Task: estimate the WC result for a sheet of Sb2SeTe2 (+1.5% uniaxial strain along a shortest lattice vector).
Answer: hole mass (harmonic mean over directions) 0.488 m_e

Q: What does DFT-LDA give for tetragonal Mn2TlS2 (I4/mmm)?
A: The volume is 16.8 Å³ per atom.

Q: What does rev-vdW-DF2 give for tetragonal Cr2SSe (P4mm)?
A: The density of states within about 0.2 eV of the Fermi level is 0.744 states/eV per atom, the mean Fermi velocity is 2.370 10⁵ m/s, the spin polarisation near the Fermi level is 46.38 % and the largest spin moment on one atom is 0.341 μB.

Task: estimate the PW91 result for B2 HfOs (+1% biaxial strain in the (111) plane).
Answer: density of states within about 0.2 eV of the Fermi level 0.143 states/eV per atom, energy relative to the unstrained cell 4.048 meV/atom and mean in-plane stress, positive in tension 3.772 GPa

Q: What does PBE+D3 give for rhombohedral In3Ga2P4As (R3m) (at 4 GPa)?
A: The electron effective mass is 0.08 electron masses.

Task: estimate the DFT (PBE) result for rhombohedral scandium orthoaluminate (R-3c).
Answer: formation energy -3.18 eV per atom

Q: What does DFT (PBEsol) give for altaite (lead(II) telluride)?
A: The bulk modulus is 45 GPa.
Measurements on PbTe (Fm-3m) find a bulk modulus of 39.8 GPa.

Q: What does PET-OMat-S (machine-learned potential) give for monoclinic PbPdCo2O4 (P2/m) (+1.5% uniaxial strain along [010], other dimensions held)?
A: The energy relative to the unstrained cell is 2.091 meV/atom and the uniaxial stress, positive in tension is 3.788 GPa.

Q: What does PET-OMat-S (machine-learned potential) give for orthorhombic La2Se2HI (Pmm2) (+2% biaxial strain in the (100) plane)?
A: The volume is 29.9 Å³ per atom.

Q: What does DFT-LDA give for hexagonal MoSSe (P63mc)?
A: The volume is 18.0 Å³ per atom.

Task: estimate the WC result for tetragonal Cd3BN3 (P4/mmm) (+2% uniaxial strain along [100]).
Answer: calculated band gap 0.00 eV

Q: What does HSE06@PBE give for trigonal GaB2N2P (P3m1) (at 12 GPa)?
A: The calculated smallest direct gap is 1.854 eV.

Task: estimate the DFT-LDA result for rhombohedral Bi3InS3Se3 (R3m) (+2% biaxial strain in the (001) plane) (remark: doubtful: the gap is so narrow that the bands may be inverted).
Answer: hole mass (harmonic mean over directions) 0.811 m_e

Task: estimate the revTPSS result for YBi2O4Cl (P4/mmm) (+2.25% uniaxial strain along [001]).
Answer: volume 16.9 Å³ per atom
Measurements on unstrained YBi2O4Cl (P4/mmm) find a volume of 16.46 Å³/atom (diffraction).

Task: estimate the PBEsol+D3 result for trigonal In2Ga2SSe3 (P3m1).
Answer: hole mass (harmonic mean over directions) 0.140 m_e

Task: estimate the Vashishta (force field) result for 27R-carborundum (+1% biaxial strain in the (0001) plane).
Answer: volume 10.4 Å³ per atom
In experiments on unstrained SiC (27-layer polytype, R3m), the volume is 10.34 Å³/atom (diffraction).